DFT results

formula  symmetry  case  experimental value  method  remark  cell volume per atom [Å^3/atom]
ordered GaAs0.75P0.25  Cm  -3% biaxial strain parallel to (001)  -  LDA  -  20.7
L10 NiFe  P4/mmm  -0.75% uniaxial strain along [001]  unstrained NiFe (P4/mmm): volume = 11.49 Å³/atom (diffraction)  GGA-PBE  -  11.3
LiVO2  P4/mmm  -  -  CHGNet 0.3.0 (machine-learned potential)  not the ground state  8.9
Co3IrSi4  R3  -  -  GGA-PBE  -  11.6
ZrTi3O8  P2  -  -  GGA-PBEsol  -  10.7
CdIn  Cmmm  -  -  GGA-PBE  -  25.4
MgF2  Imma  Imma symmetry before relaxation  MgF2 (P42/mnm): volume = 10.87 Å³/atom (diffraction)  revPBE+D3(BJ)  -  19.6
orthorhombic SiSe2  Ibam  +1.5% biaxial strain in the (100) plane  unstrained SiSe2 (Ibam): volume = 28.25 Å³/atom (diffraction)  rev-vdW-DF2  -  28.2
Ga2O3  R3m  -  Ga2O3 (C2/m): volume = 10.44 Å³/atom (273 K, diffraction)  GGA-PBEsol  -  10.3
Zn2HgSeTe2  I-4m2  -  -  WC  -  28.0
ZrS2  P21/c  +2.4% biaxial strain parallel to (001)  -  GGA-PBEsol  -  20.4
Sr2HfMnO6  P4/mmm  relaxed from Pmmm  -  PET-OMat-S (machine-learned potential)  -  13.1
hexagonal CdS  -  -0.8% biaxial strain parallel to (0001)  unstrained CdS (P63mc): volume = 25.12 Å³/atom (diffraction)  PET-OMat-S (machine-learned potential)  -  25.9
NbO2F  Amm2  -  -  SevenNet-0 (machine-learned potential)  -  15.8
Si3C  R3m  ε_[0001] = -2%, uniaxial  -  GGA-PBEsol  doubtful: the k-mesh, or the interpolation on it, may be too coarse  14.2
HfTaGe2Si2  C2  -  -  GGA-PBE  -  16.3
TiMo3N4  P-3m1  -  -  LDA  -  9.5
ordered Mg0.5Zn0.5O  R-3m  ordered, space group R-3m, 38% unlike pairs  -  GGA-PBE  -  9.9
Ca2Ni6P5  I4/mmm  -  -  PET-OMAD-S (machine-learned potential)  -  13.3
Ga2NAs  P-4m2  -  -  PET-OMAD-S (machine-learned potential)  -  16.4
Nb4AsP3  C2  -0.8% biaxial strain in the (001) plane  -  GGA-PBEsol  -  15.7
alpha-GeTe  R3m  ε_[11-20] = +1.5%, uniaxial  unstrained GeTe (Fm-3m): volume = 26.81 Å³/atom (diffraction)  PET-MAD-S 1.6 (machine-learned potential)  -  28.0
Mo  -  -  volume = 15.59 Å³/atom (diffraction)  CHGNet 0.3.0 (machine-learned potential)  -  15.9
PtNiGeSi  Pmn21  -0.8% uniaxial strain along [001]  -  CHGNet 0.3.0 (machine-learned potential)  -  14.6